compound	symmetry	system	observed	method	volume [Å³/atom]
Cd2Se3TeZn2	C2, No. 5	-	-	DFT (LDA)	25.3
chalcopyrite AgAlSe2	I-42d	-1% uniaxial strain along [001]	unstrained AgAlSe2 (I-42d): volume = 23.83 Å³/atom (diffraction)	hybrid DFT (HSE06)	24.7